Computed values

Ag2ZnSiSSe3 [#9] was studied in hybrid DFT (HSE06), where its atomic volume equals 23.5 Å3/atom.
W2ReS4Se2 [Cm] was studied in vdW-DF2, where its atomic volume equals 21.4 Å3/atom.
Si [#12] ((010) in-plane biaxial strain of +1.2%) was studied in hybrid DFT (HSE06), where its atomic volume equals 21.3 Å3/atom. Measurements on unstrained Si (Fd-3m) find a volume of 20.02 Å³/atom (diffraction).
wurtzite GeC [#186] ((0001) in-plane biaxial strain of -2.25%) was studied in GFN1-xTB (tight binding), where its atomic volume equals 12.0 Å3/atom.
Within DFT (PBEsol), CsTlTcFCl5 [Imm2] is found to have an atomic volume of 25.9 Å3/atom.
MoCo4Al5 [P4/mmm] was studied in DFT (PBEsol), where its atomic volume equals 12.0 Å3/atom.
SrAu3Ga2 [#191] was studied in MS2, where its atomic volume equals 20.1 Å3/atom.
CsCl-type PdAl was studied in optB88-vdW, where its atomic volume equals 14.7 Å3/atom.
Co6Sn5Al [#65] was studied in DFT (PBEsol), where its atomic volume equals 14.3 Å3/atom.
Within DFT (PBEsol), MgCuSTe [P4/mmm] (at 4.5 GPa) is found to have an atomic volume of 18.3 Å3/atom.
C4H12Br4CuN2 [C2/c] (at 12 GPa) was studied in DFT (LDA), where its atomic volume equals 8.5 Å3/atom.
Within PBEsol+D3, Mg2SnSiN4 [#82] ((001) in-plane biaxial strain of -1.5%) is found to have an atomic volume of 12.2 Å3/atom.
Sr3GeO [Pnma] (-2.4% uniaxial strain along [010]) was studied in PET-OMat-S+D3(BJ) (machine-learned potential), where its atomic volume equals 25.1 Å3/atom. In the lab, unstrained Sr3GeO (Pnma) shows a volume of 25.73 Å³/atom (diffraction).
CoB [#62] was studied in PET-MAD-S 1.6 (machine-learned potential), where its atomic volume equals 7.5 Å3/atom. In experiments on CoB (Pnma), the volume is 7.86 Å³/atom (diffraction).
Ti3InN [Pm-3m] (+1% biaxial strain in the (001) plane) was studied in PET-OMat-S (machine-learned potential), where its atomic volume equals 15.0 Å3/atom.
BaSi7P10 [P1] was studied in PET-MAD-S 1.6+D3(BJ) (machine-learned potential), where its atomic volume equals 20.3 Å3/atom.